{"compound": "Cd5HgS3Te3", "space_group": "Cm", "system": "+1.6% biaxial strain in (001), no Poisson relaxation", "method": "PBEsol", "average in-plane stress (tensile positive) [GPa]": 1.617}
{"compound": "TiTaFeCo", "space_group": "F-43m", "system": "(001) plane strained biaxially by -3%", "method": "PBEsol", "magnetic moment per atom [μ_B/atom]": 0.24}
{"compound": "TaTiRu2", "space_group": "P4/mmm", "method": "TM", "volume per atom [Å³/atom]": 15.1}
{"compound": "WCo6Al5", "space_group": "Cmmm", "system": "spin-polarized, FM", "method": "v2-sregTM", "D(E) averaged from about 0.4 eV below to about 0.4 eV above EF [states/eV per atom]": 0.403, "spin polarization P close to the Fermi level [%]": 58.61, "largest single-site spin moment (m_max) [μB]": 0.683}
{"compound": "Pb2CaNBi", "space_group": "P4/mmm", "method": "PET-OMat-S (machine-learned potential)", "enthalpy of formation [eV/atom]": -0.13}
{"compound": "Ba2Sb2O7", "space_group": "C2/m", "method": "r²SCAN", "mean distance between the antimony site and the 4 closest atoms [Å]": 1.906}
{"compound": "Ba2H3Br", "space_group": "P-3m1", "method": "HSE06", "a [Å]": 4.447, "c-axis lattice parameter [Å]": 7.640, "crystallographic density Dx [g/cm³]": 4.538, "mean nearest-neighbour distance [Å]": 2.773, "experiment": "a = 4.449, c = 7.545 Å (diffraction)"}
{"compound": "Cd3AsCl2Br", "space_group": "Pm", "method": "B3LYP", "theoretical energy band gap [eV]": 1.85}
{"compound": "In2Ga5As5Sb2", "space_group": "R3m", "system": "P = 1 GPa", "method": "r²SCAN", "dilatation ΔV/V [%]": -1.588}
{"compound": "ScGeBiTe4", "system": "sheet, +0.75% biaxial strain in its plane", "method": "HSEsol", "theoretical energy band gap [eV]": 1.20}
{"compound": "Fe5RhPt2", "space_group": "I4/mmm", "method": "MACE-MPA-0 (machine-learned potential)", "enthalpy of formation [eV/atom]": -0.11}
{"compound": "In4SnC2Se", "space_group": "P-6m2", "method": "HSE06", "theoretical energy band gap [eV]": 0.00}